Calculated properties

[DFT (r2SCAN)] Cu6BiO8 [Fm-3m], neutral Bi interstitial, 30-atom cell, from the pure elements: E_f = 1.3 eV
[HSEsol] NbNiTe5 [#63], 2D sheet, 1 layer thick: calculated E_g = 0.0 eV
[hybrid DFT (HSE06)] La5Ru3Al2 [#199], neutral interstitial Al, 40 atoms per supercell: calculated electronic gap between occupied and empty levels = 0.000 eV
[AM05] Au2Cu2SnBi [I4mm] (remark: doubtful: it includes the strain energy of another functional's geometry): E_f = 0.0 eV per atom
[DFT (r2SCAN)] Mg2MnCl6, O incorporated on the Cl sublattice (next to 1 Mg and 2 Mn) in a sheet, 1 out of 18: substitution energy E_sub = 0.5 eV
[HSE03] B20 RuGe [#198], Sn incorporated on the Ge sublattice, 6.25% Sn-doped: calculated widest band gap in the vicinity of the Fermi level = 0.381 eV, calculated electronic gap between occupied and empty levels = 0.381 eV [measured: undoped RuGe (B20 cubic, P213): band gap = 0.15 eV (ceramic, electrical resistivity)]
[HSE06+D3(BJ)] Ga6Te4SeS [#8], 2D sheet, 1 layer thick (remark: doubtful: it includes the strain energy of another functional's geometry): E_f = -0.4 eV per atom
[hybrid DFT (HSE06)] Nb5IrRh4 [P4/mmm]: electronic density of states near the Fermi level (within about 0.2 eV) = 0.684 states/eV per atom
[DFT (r2SCAN)] ordered Ba0.5Ca0.5AuSb [#164], neutral missing Au atom, 24 atoms per supercell: mean radial shift ⟨Δr⟩ of the defect's first neighbours (negative if inward) = -0.110 angstrom, max. displacement of host atoms = 0.132 angstrom
[DFT (r2SCAN)] BaTiO3 [#20], Lu incorporated on the Ba sublattice (site 1 of 2), 1 out of 6 (remark: doubtful: the moment doesn't fit the electron count, so bands are partly filled on this k-mesh): net spin magnetisation per cell = 0.898 μ_B, maximum spin magnetic moment on a single atom = 0.183 μ_B
[DFT (r2SCAN)] Ta4MoVC6 [C2/m], (100) surface, 9.3 Å film: specific surface energy = 3.4 J/m²
[HSE12s] BaZn6Si2 [P4/mmm]: electronic density of states near the Fermi level (within about 0.4 eV) = 0.236 states/eV per atom
[r²SCAN+D3(BJ)] YZnPS [#166]: hole effective mass (harmonic mean over directions) = 0.406 m_e
[DFT (r2SCAN)] WRu3Si2 [#123]: cell parameter a = 2.869 angstrom, c-axis lattice parameter = 9.574 angstrom, ρ_calc = 11.45 g/cm^3, mean NN distance = 2.524 angstrom, Si–neighbour distance averaged over the 8 closest atoms = 2.495 angstrom
[DFT-PBEsol] Cu, Be substitutional, 6.25% Be-doped: electronic density of states near the Fermi level (within about 0.4 eV) = 0.302 states/eV per atom
[PET-OMAD-S (machine-learned potential)] (110) Sc6S5 surface [#12], 10.3 Å thick film: specific surface energy = 1.1 J/m²
[GAM] Ca3Au4 [#148], Ga incorporated on the Au sublattice (site 1 of 3), 1 out of 16 (remark: doubtful: it includes the strain energy of another functional's geometry): substitution energy E_sub = 0.7 eV
[DFT (r2SCAN)] Zr3Ti3CoSe2 [#189], Cl incorporated on the Se sublattice, 25% Cl-doped: electronic density of states near the Fermi level (within about 0.4 eV) = 0.726 states/eV per atom
[hybrid DFT (HSE06)] YRh2B2C, (100) film, about 8 Å thick, with Ir for the outermost Rh: calculated E_g = 0.0 eV
[DFT-PBEsol] CdSbO2Cl [#11]: lowest Γ-point phonon frequency excluding acoustic modes (imaginary reported as negative) = 68.55 cm⁻¹
[RS-DDH] Tl2AlF5 [Cmcm], Cd substituting for Tl, 1 in 8: calculated electronic gap between occupied and empty levels = 3.300 eV, net spin magnetisation per cell = 1 μ_B, maximum spin magnetic moment on a single atom = 0.252 μ_B
[DFT-PBEsol] NbIrZn [#189], Li incorporated on the Zn sublattice, 1 out of 9: substitution energy E_sub = 0.7 eV
[r²SCAN+D3(BJ)] (110) K3NbSe2Te2 surface [#42], 8.1 Å thick film: specific surface energy = 0.3 J/m²
[r²SCAN+SOC] BaAgIn6 [P4/mmm], neutral Ba vacancy, 32-atom cell: electronic density of states near the Fermi level (within about 0.4 eV) = 0.332 states/eV per atom